Compound, Symmetry, Case, Method, Remark, Result, experiment
vulcanite CuTe, Pmmn, "Bi substituting for Te, 12.5% Bi", r2SCAN+D3(BJ), -, DOS within ~0.4 eV of E_F 0.385 states/eV per atom, -
monoclinic Pt3PdGeSi3, "Pm, #6", "As replacing Si (As_Si) (next to 2 Pd, 4 Pt and 2 Si), ε_biaxial = +1.5%, strain plane (100) in the ordered-cell basis, As doping level 16.7%", GGA-PBEsol, -, DOS within ~0.4 eV of E_F 0.314 states/eV per atom, -
Ti2HfCN2, P-3m1, "neutral Ti vacancy, 24-atom cell", GGA-PBE, -, DOS within ~0.4 eV of E_F 0.186 states/eV per atom, -
trigonal stannic oxide, "P3121, #152", "(0001) surface, 10.4 Å thick film", HSE06@PBE, -, E_vac − E_VBM 8.69 eV, SnO2 (P42/mnm): ionisation energy = 7.9 eV
tetragonal HfZr2N3, "I4/mmm, #139", "W replacing Hf (W_Hf), 1/5 substitution", GGA-PBE, -, DOS within ~0.4 eV of E_F 0.330 states/eV per atom, -
cubic ScAuGe, "F-43m, #216", -, GGA-PBEsol, -, ν (Hill average) 0.319; longitudinal wave speed c_L in a polycrystal 4.380 km/s; polycrystalline transverse sound velocity 2.258 km/s; elastic Debye temperature θ_D 278.2 K, -
BiSb3Te6, -, "Cl replacing Te (Cl_Te) (site 2 of 6) in a sheet, 1/12 substitution", HSEsol, -, calculated maximum bandgap in the neighbourhood of the Fermi energy 0.766 eV; calculated HOMO-LUMO energy gap ΔE_HL 0.000 eV, -
WMo3S4Se4, P3m1, "Ta substituting for Mo (site 1 of 3), 1 in 9", PBE+D3(BJ), doubtful, net μ_spin per cell 0.172 μB; largest single-site spin moment (m_max) 0.044 μB, -
CePtSi2, Cmcm, -, GGA-PBE, -, mean atomic volume 18.9 Å³/atom, volume = 18.99 Å³/atom (diffraction)
hexagonal WMoS2Te2, "P-6m2, #187", "neutral interstitial H atom (H_i), calculated in a cell of 24 atoms", DFT-LDA, doubtful, net μ_spin per cell 0.002 μB; largest single-site spin moment (m_max) 0.000 μB, -
cubic titanium dihydride, -, "(111) surface, 12.8 Å thick film", DFT-LDA, -, DOS within ~0.2 eV of E_F 0.734 states/eV per atom, -
L10 PdPt, -, "neutral missing Pd atom (V_Pd), calculated in a cell of 32 atoms", r2SCAN meta-GGA, -, mean outward displacement of first-shell atoms from the defect site -0.063 angstrom; maximum atomic displacement in the host lattice 0.100 angstrom, -
monoclinic HfSSe, "P2/m, #10", "2D sheet, 3 layers thick", DFT-LDA, -, harmonic mean of the directional hole effective masses 0.176 m0, -
Pb2SeS, P4/mmm, -, TPSS, -, Γ-point frequency of the computational cell's topmost phonon branch 98.31 1/cm, -
monoclinic Cd10SeSTe8, "Pm, #6", -, r2SCAN meta-GGA, -, CBM effective mass 0.10 m0, -
CsRb3H4, Pm-3m, -, optB88-vdW, -, K_0 13 GPa, -
PtS, P42/mmc, "neutral S-on-Pt antisite, under -1% of biaxial strain in the (001) plane, 32-atom cell", GGA-PBEsol, -, mean outward displacement of first-shell atoms from the defect site 0.033 angstrom; maximum atomic displacement in the host lattice 0.052 angstrom, -
trigonal MgZnO2, "P3m1, #156", "neutral antisite Mg on the Zn sublattice (Mg_Zn), 36 atoms per supercell, pure elements as reference", GGA-PBEsol, -, ΔE_f -2.37 eV, -
tetragonal Ba4HfSnPb2O12, "I4/mmm, #139", -, DFT-LDA, doubtful: it includes the strain energy of another functional's geometry, ΔE_f -2.58 eV atom⁻¹, -
monoclinic YScAl4N6, "Cm, #8", "C replacing N (C_N) (next to 2 Al), dopant: C, 8.33%", GGA-PBE, -, net μ_spin per cell 0.997 μB; largest single-site spin moment (m_max) 0.317 μB, -
tetragonal WAlBi, "I4mm, #107", "neutral antisite Bi on the W sublattice (Bi_W), 27 atoms per supercell, pure elements as reference", PET-OMat-S (machine-learned potential), -, ΔE_f 2.09 eV, -
Fe3Co2Ni, Cmmm, "(100) surface, 3.8 Å film", GGA-PBEsol, -, work function Φ 4.88 eV, -
NiFe, -, "film with its surfaces parallel to the (001) planes, approx. thickness: 8 Å, orientation: {311} (parent cubic basis)", GGA-PBEsol, -, net magnetic moment μ 1.71 Bohr magnetons per atom, -
24R-SiC, R3m, "Al substituting for Si (site 3 of 8), 4.17% Al", GGA-PBEsol, -, lattice constant a 3.088 angstrom; lattice parameter c 60.59 angstrom; average distance from the dopant site to its 4 nearest neighbors 1.984 angstrom; ΔV_atom/V_atom 0.682 %, -